Calculations on α-LiAlO2 (-0.5% strain applied along the [0001] axis) with RPBE yield a low-frequency dielectric constant of 13.3.
With PBEsol, we obtain for GeSi2 (Imma) a cell length a of 3.901 Å, a b of 11.71 Å, a c-axis lattice parameter of 5.515 Å, a ρ_calc of 3.397 g/cm³, a mean nearest-neighbour distance of 2.372 Å and a smallest first-neighbour distance of silicon of 2.354 Å.
With rev-vdW-DF2, we obtain for ZrTi2NbN4 (P2/m) a V/N of 10.5 Å^3/atom.
With r2SCAN, we obtain for a sheet of Sn2ZnO3 (+4% biaxial strain in its plane) (remark: doubtful: it relaxed to a cell whose proportions differ from the given one's by over 8%) a CBM depth below vacuum of 2.77 eV.
With PBE, we obtain for AuNi3 (R-3m) (remark: doubtful: it includes the strain energy of another functional's geometry) a ΔE_f of 0.18 eV per atom.
With PBE, we obtain for RhNiAl2 (P4/mmm) (at 1.5 GPa) (remark: without LO-TO splitting) a highest optical phonon frequency at Γ of 390 cm⁻¹.
With r2SCAN, we obtain for the scandium aluminum oxide ScAlO3 (Cm) (-1.6% strain applied along the [100] axis) (remark: doubtful) a directional harmonic mean hole mass ⟨1/m_h*⟩⁻¹ of 1.581 m_e.
Calculations on GeSi5C6 (P3m1) (on the lattice of SnSi5C6) with LDA yield a mean nearest-neighbour distance of 1.923 Å and an average distance from the Ge site to its 4 nearest neighbors of 1.968 Å.
With HSE03, we obtain for 8H-ZnS (P63mc) a calculated E_g^dir of 3.048 eV. Experiment gives it a band gap of 3.83 eV (8H).
Calculations on the tin germanide SnGe (Imm2) with PBE (remark: doubtful) yield an average DOS within approximately ±0.2 eV of the Fermi level of 0.131 states/eV per atom.
With MACE-MPA-0 (machine-learned potential), we obtain for the mercury zinc telluride Hg2ZnTe3 (P3m1) a ΔE_f of -0.27 eV per atom.
Calculations on the copper gallium sulfide CuGaS2 (Fdd2) with PBEsol yield a V/N of 18.3 Å^3/atom. When CuGaS2 (I-42d) is measured, the volume is 18.75 Å³/atom (diffraction).
Calculations on the tantalum oxide Ta2O5 (Pmm2) (-3.6% strain applied along the [010] axis) with PBEsol yield a distance from O to its farthest first-shell neighbor of 2.130 Å and a mean transverse strain ε_trans of 0.803 %.
With PBE, we obtain for the rubidium strontium iodide RbSrI3 (Pnma) a V/N of 47.5 Å^3/atom.
With PW91, we obtain for Cs2MoTlF6 (Fm-3m) an electron effective mass of 0.60 m_e.
Calculations on WMoSe4 (P-3m1) with rev-vdW-DF2 yield a ΔE_f of -0.62 eV per atom.
With r2SCAN, we obtain for O1 Se1 Zr1 (P4/nmm) a compression modulus of 151 GPa.
Calculations on wurtzite BP (P63mc) (-0.5% biaxial strain in the (0001) plane) with SCAN yield an electron effective mass of 0.34 m_e. As measured, unstrained BP (zincblende, F-43m) has an electron mass of 0.67 m_e (300 K).
With PBE, we obtain for Nb3W4 intermetallic (Cm) (applied [010]–[001] shear of +4.5%) a ΔE vs. the undeformed cell of 11.47 meV/atom and a shear stress σ_s of 4.786 GPa.
Calculations on wolframite InTaO4 with PBE yield a lowest optical phonon frequency at Γ (imaginary shown as negative) of 100.8 cm⁻¹.
Calculations on Ni3In2Bi2 intermetallic (C2/m) with r2SCAN yield an average DOS within approximately ±0.2 eV of the Fermi level of 0.494 states/eV per atom.
With PBEsol, we obtain for Ta4InTe4Se4 (F-43m) a V/N of 25.5 Å^3/atom.
With PBEsol, we obtain for the copper zirconium phosphide Cu2ZrP2 (P-3m1) (+1.2% strain applied along the [0001] axis) (remark: doubtful) a mean transverse strain ε_trans of -0.311 %.
With non-SCC DFTB (tight binding), we obtain for cubic diamond (C) ((111) plane strained biaxially by +0.5%) a V/N of 5.7 Å^3/atom. Experiment gives unstrained C (Fd-3m) a volume of 5.67 Å³/atom (diffraction).
Calculations on PdAuSn8 intermetallic (C222) ((001) plane strained biaxially by +1%) with PBE yield an average DOS within approximately ±0.2 eV of the Fermi level of 0.436 states/eV per atom and an average in-plane stress (σ_xx + σ_yy)/2 (tensile > 0) of 0.818 GPa.
With PBEsol, we obtain for La2ScAlO6 (I4/m) (+0.5% biaxial strain in the (100) plane) a V/N of 11.9 Å^3/atom.
With HSE06@PBE, we obtain for the barium lead zirconium oxide BaPbZr2O6 (Pmm2) a calculated E_g^dir of 4.924 eV.
With PBE+D3(BJ), we obtain for the lanthanum germanide La5Ge3 (P63/mcm) a V/N of 30.0 Å^3/atom.
Calculations on HgZn2SeTe2 (P3m1) with Stillinger-Weber (force field) yield a lowest optical phonon frequency at Γ (imaginary shown as negative) of 44.89 cm⁻¹.
Calculations on GeSi3 (C2) with PBE+SOC (remark: doubtful) yield an average DOS within approximately ±0.2 eV of the Fermi level of 0.091 states/eV per atom.
With PBE, we obtain for Br1 Cl2 I1 Sr2 (R3m) ((0001) plane strained biaxially by +1.2%) a cell length a of 4.884 Å, a c-axis lattice parameter of 31.10 Å, a ρ_calc of 3.511 g/cm³, a mean nearest-neighbour distance of 3.071 Å, a smallest first-neighbour distance of chlorine of 2.957 Å and a distance from Cl to its farthest first-shell neighbor of 2.958 Å.
Calculations on CuPt-ordered Ga2AsSb (+3% strain applied along the [0001] axis) with LDA yield a calculated E_gap of 0.00 eV. In experiments on unstrained GaAs0.5Sb0.5 (alloy, F-43m), the band gap is 0.81 eV.